Calculated properties

M08-SO run on KBrF2 [P63/mmc] finished: calculated band gap = 7.18 eV
HSE06 run on SnMgSSe [P-4m2] finished: calculated band gap = 0.98 eV
DSH run on AlInS3 [R3c], -1.5% [0001] uniaxial strain finished: calculated band gap = 2.87 eV
GLLB-SC run on BaFBr [P4/nmm], at the lattice parameters of SrFBr finished: calculated band gap = 7.49 eV [lab value: unstrained BaFBr (P4/nmm): band gap = 8.3 eV (excitation spectrum threshold)]